Simulation summary

According to SevenNet-0+D3(BJ) (machine-learned potential), Cu6V2S4TeSe3 in Cm, no. 8 (-0.5% isotropic strain within the (001) plane) has an E_strained − E_unstrained of 0.187 meV per atom and an average in-plane stress (tensile positive) of -0.306 GPa. According to hybrid DFT (HSE06), CoAuCu3In in P3m1 (on the lattice of PdAuCu3In) has a theoretical band-gap energy of 0.00 eV. At the DFT (r2SCAN) level, MnAu8Cu2 in C2/m, no. 12 shows a cell volume per atom of 16.3 Å3/atom. At the r2SCAN+D3(BJ) level, C10H12O8 in P-1 (at 6 GPa) (remark: without LO-TO splitting) shows a top zone-centre optical mode of 3267 1/cm. According to rVV10, Pb5H10N2Te2 in C2/c, no. 15 (at 6 gigapascals) has an electron effective mass of 0.48 m0. At the DFT (PBEsol) level, Ta2NbMo3 in I4/mmm shows a cell volume per atom of 16.3 Å3/atom. According to DFT (PBEsol), CaCd2SSe2 in Imm2, no. 44 (remark: without LO-TO splitting) has a top zone-centre optical mode of 280 1/cm. According to DFT (PBEsol), MgMnCu2N in P4/mmm, no. 123 (remark: not the ground state) has a D_calc of 6.142 g/cm^3, an average nearest-neighbor distance ⟨dNN⟩ of 2.103 Å, a lattice parameter a of 3.952 Å, a c lattice constant of 3.815 Å and a mean bond length between the Cu site and its 2 nearest neighbours of 1.976 Å. According to hybrid DFT (HSE06), Ti5Ir3 in Im-3m, no. 229 has a lowest optical phonon frequency at Γ (imaginary shown as negative) of 117.8 1/cm. At the MACE-MPA-0 (machine-learned potential) level, Pt2MoTeSe5 in Cm, no. 8 (remark: doubtful: it relaxed to a cell whose proportions differ from the given one's by over 8%) shows an E_form of -0.34 eV per atom. At the hybrid DFT (HSE06) level, Zn2MnWO6 in P2_1/c, no. 14 shows a theoretical band-gap energy of 1.56 eV. At the rev-vdW-DF2 level, PSeCl in P2_1/m, no. 11 shows a lowest optical phonon frequency at Γ (imaginary shown as negative) of -65.53 1/cm, an onset energy of strong light absorption (abs. coeff. 10/μm) of 1.842 eV, a spectral reflectance at 589 nm of 38.60 %, a 589 nm refractive index of 4.093, a k at 589 nm of 0.854 and a 193 nm refractive index of 1.026. According to rVV10, CH6F6N3Sb in R-3m, no. 166 has an E_form of -1.26 eV per atom. At the LAK level, Hf2Co2Zn in Immm (remark: doubtful: it includes the strain energy of another functional's geometry) shows an E_form of -0.11 eV per atom. According to DFT (PBEsol), MnCo2Al2Ga2 in P4mm, no. 99 has a lattice parameter a of 3.988 Å, a c lattice constant of 5.691 Å, a D_calc of 6.719 g/cm^3 and an average nearest-neighbor distance ⟨dNN⟩ of 2.426 Å. At the r2SCAN+D3(BJ) level, CdClI in P2_1/m, no. 11 (uniaxial strain ε = +2.4% along [001]) shows a cell volume per atom of 31.8 Å3/atom. At the DFT (PBEsol) level, V2FePt5 in P-4m2, no. 115 (remark: doubtful) shows a total magnetic moment per atom of 0.13 Bohr magnetons per atom. According to mBEEF, Fr3CsBrCl3 in Amm2, no. 38 (remark: doubtful) has a directional harmonic mean hole mass ⟨1/mh*⟩⁻¹ of 2.320 m0. According to PBEsol+DMFT, CoNiAgAl3 in I4/mmm, no. 139 has a largest paramagnetic-state d-shell local moment at long times of 0.275 Bohr magnetons, a largest instantaneous d-shell magnetic moment of 1.327 Bohr magnetons and a ratio of the quasiparticle effective mass to the band mass of 1.361. At the hybrid DFT (HSE06) level, NaBiCl6 in R-3m, no. 166 shows a theoretical band-gap energy of 1.75 eV. At the PET-OMat-S (machine-learned potential) level, Fe2Co9Cu in P4/mmm, no. 123 shows an E_form of 0.05 eV per atom. According to MACE-MPA-0+D3(BJ) (machine-learned potential), Cs2BiSbO4 in C2, no. 5 (remark: doubtful: it relaxed to a cell whose proportions differ from the given one's by over 8%) has an incompressibility of 25 GPa. At the MACE-MPA-0 (machine-learned potential) level, γ-trisilicon tetranitride (+1.5% isotropic strain within the (111) plane) shows a cell volume per atom of 8.7 Å3/atom. As measured, unstrained Si3N4 (P63/m) has a volume of 10.39 Å³/atom (150 K, diffraction). According to DFT (PBEsol), Pb5SnZnSe7 in R3m, no. 160 (at 1.5 gigapascals) has a theoretical band-gap energy of 0.00 eV.